Mg3CuO4 (space group Cmmm) / r²SCAN / unit cell dimension a 6.068 Å / unit-cell parameter b 8.169 Å / unit-cell parameter c 3.023 Å / calculated density 4.443 g/cm3 / average nearest-neighbour interatomic distance 2.021 Å
ordered In0.125Ga0.375Al0.5N (space group P3m1), uniaxially strained by +1.5% along [0001] / HSE / unit cell dimension a 3.172 Å / unit-cell parameter c 21.03 Å / calculated density 4.930 g/cm3 / average nearest-neighbour interatomic distance 1.924 Å / min. Al–1NN distance 1.881 Å / maximum first-shell Al–neighbour separation r_max 1.925 Å
MnPdO4 (space group C2/m) / r²SCAN+D3(BJ) / unit cell dimension a 10.09 Å / unit-cell parameter b 2.940 Å / unit-cell parameter c 5.132 Å / calculated density 5.692 g/cm3 / average nearest-neighbour interatomic distance 1.925 Å / β (conventional cell) 120.2 degrees
CsAlS2 (space group Immm), at 8 gigapascals / HSE / unit cell dimension a 5.533 Å / unit-cell parameter b 6.699 Å / unit-cell parameter c 10.33 Å / calculated density 3.888 g/cm3 / average nearest-neighbour interatomic distance 2.467 Å / mean distance between the sulfur site and the 2 closest atoms 2.211 Å
AuSbS2 (space group Pnma), at 3 gigapascals / HSE / unit cell dimension a 6.182 Å / unit-cell parameter b 3.777 Å / unit-cell parameter c 15.16 Å / calculated density 7.183 g/cm3 / average nearest-neighbour interatomic distance 2.426 Å / mean distance between the gold site and the 4 closest atoms 2.495 Å
ordered NbReS2.5Te1.5 (space group P3m1), -2% (0001) biaxial strain / r²SCAN+D3(BJ) / unit cell dimension a 3.304 Å / unit-cell parameter c 25.46 Å / calculated density 7.598 g/cm3 / average nearest-neighbour interatomic distance 2.529 Å / min. Re–1NN distance 2.366 Å / maximum first-shell Re–neighbour separation r_max 2.700 Å
MoNbCSi (space group R3m), at 3 gigapascals / r²SCAN / unit cell dimension a 3.111 Å / calculated density 7.072 g/cm3 / average nearest-neighbour interatomic distance 2.264 Å / mean distance between the niobium site and the 3 closest atoms 2.167 Å
Sc2MnTeO8 (space group Cmmm), spin polarization neglected / r²SCAN / unit cell dimension a 6.484 Å / unit-cell parameter b 6.723 Å / unit-cell parameter c 6.146 Å / calculated density 4.964 g/cm3 / average nearest-neighbour interatomic distance 1.918 Å
AuCuIn2Bi4 (space group P3m1), -1% (0001) biaxial strain / r²SCAN / unit cell dimension a 4.483 Å / unit-cell parameter c 12.55 Å / calculated density 10.08 g/cm3 / average nearest-neighbour interatomic distance 2.926 Å / min. In–1NN distance 2.958 Å / maximum first-shell In–neighbour separation r_max 3.524 Å
ordered ZnSiP1.5As0.5 (space group C2) / HSE / unit cell dimension a 11.88 Å / unit-cell parameter b 5.448 Å / unit-cell parameter c 5.470 Å / calculated density 3.739 g/cm3 / average nearest-neighbour interatomic distance 2.297 Å / β (conventional cell) 117.1 degrees
Pb2SnZr3O9 (space group P4/mmm) / r²SCAN / unit cell dimension a 4.158 Å / unit-cell parameter c 12.47 Å / calculated density 7.323 g/cm3 / average nearest-neighbour interatomic distance 2.249 Å
ZrPt4S7Se3 (space group P3m1), +1.6% (0001) biaxial strain / r²SCAN+rVV10 / unit cell dimension a 3.678 Å / unit-cell parameter c 25.91 Å / calculated density 7.292 g/cm3 / average nearest-neighbour interatomic distance 2.468 Å / min. S–1NN distance 2.417 Å / maximum first-shell S–neighbour separation r_max 2.561 Å
MnCoNi6 (space group Pmm2) / GGA-PBEsol / unit cell dimension a 4.009 Å / unit-cell parameter b 4.934 Å / unit-cell parameter c 4.289 Å / calculated density 9.122 g/cm3 / average nearest-neighbour interatomic distance 2.438 Å
CaPb4Te2Se3 (space group Cm) / HSE / unit cell dimension a 14.04 Å / unit-cell parameter b 6.306 Å / unit-cell parameter c 9.915 Å / calculated density 7.272 g/cm3 / average nearest-neighbour interatomic distance 3.043 Å / β (conventional cell) 134.9 degrees
BC2V6 (space group R-3), +0.5% biaxial strain in the (0001) plane / r²SCAN / unit cell dimension a 5.043 Å / unit-cell parameter c 13.57 Å / calculated density 5.673 g/cm3 / average nearest-neighbour interatomic distance 2.038 Å / min. B–1NN distance 2.076 Å / maximum first-shell B–neighbour separation r_max 2.076 Å
SrRh6Sn3As (space group P-6m2) / r²SCAN / unit cell dimension a 7.506 Å / unit-cell parameter c 4.011 Å / calculated density 9.638 g/cm3 / average nearest-neighbour interatomic distance 2.618 Å
C30H10F6N2O4S2 (space group P21/c) / r²SCAN+D3(BJ) / unit cell dimension a 18.22 Å / unit-cell parameter b 4.800 Å / unit-cell parameter c 13.43 Å / calculated density 1.815 g/cm3 / average nearest-neighbour interatomic distance 1.246 Å / β (conventional cell) 93.85 degrees [lab value: a = 18.764, b = 4.777, c = 13.468 Å (single crystal, 296 K, single-crystal X-ray diffraction, on the paper's own axes)]
C14H10Cl4FeO2S7 (space group P-1) / r²SCAN+D3(BJ) / unit cell dimension a 7.376 Å / unit-cell parameter b 9.100 Å / unit-cell parameter c 17.44 Å / calculated density 1.948 g/cm3 / average nearest-neighbour interatomic distance 1.429 Å / min. H–1NN distance 1.083 Å
Mn2B (space group I4/mcm), at 4 gigapascals / r²SCAN / unit cell dimension a 5.004 Å / unit-cell parameter c 4.055 Å / calculated density 7.896 g/cm3 / average nearest-neighbour interatomic distance 2.102 Å / min. B–1NN distance 2.028 Å / maximum first-shell B–neighbour separation r_max 2.139 Å [lab value: Mn2B (CuAl2 type, I4/mcm) at ambient pressure: a = 5.148, c = 4.208 Å (X-ray diffraction), density = 7.19 g/cm³ (X-ray density, X-ray diffraction)]
TiSe5 (space group Cmcm), +1.2% (010) biaxial strain / r²SCAN+D3(BJ) / unit cell dimension a 3.605 Å / unit-cell parameter b 13.35 Å / unit-cell parameter c 12.28 Å / calculated density 4.978 g/cm3 / average nearest-neighbour interatomic distance 2.496 Å / min. Ti–1NN distance 2.625 Å
Ag2VPO6 (space group C2/m) / HSE / unit cell dimension a 12.60 Å / unit-cell parameter b 6.258 Å / unit-cell parameter c 6.394 Å / calculated density 5.186 g/cm3 / average nearest-neighbour interatomic distance 1.704 Å / β (conventional cell) 88.81 degrees [lab value: a = 12.431, b = 6.298, c = 6.3 Å (single crystal, single-crystal X-ray diffraction, on the paper's own axes)]
Cs2FeBrF6 (space group I4/mmm), magnetic ordering: ferromagnetic / r²SCAN / unit cell dimension a 7.033 Å / unit-cell parameter c 8.061 Å / calculated density 4.294 g/cm3 / average nearest-neighbour interatomic distance 2.192 Å
SrAu3Ga (space group I4mm) / GGA-PBEsol / unit cell dimension a 4.505 Å / calculated density 11.53 g/cm3 / average nearest-neighbour interatomic distance 2.673 Å
Rb2MoWCl12 (space group R-3m) / r²SCAN / unit cell dimension a 9.502 Å / unit-cell parameter c 17.28 Å / calculated density 3.231 g/cm3 / average nearest-neighbour interatomic distance 2.471 Å / min. Cl–1NN distance 2.313 Å / maximum first-shell Cl–neighbour separation r_max 2.356 Å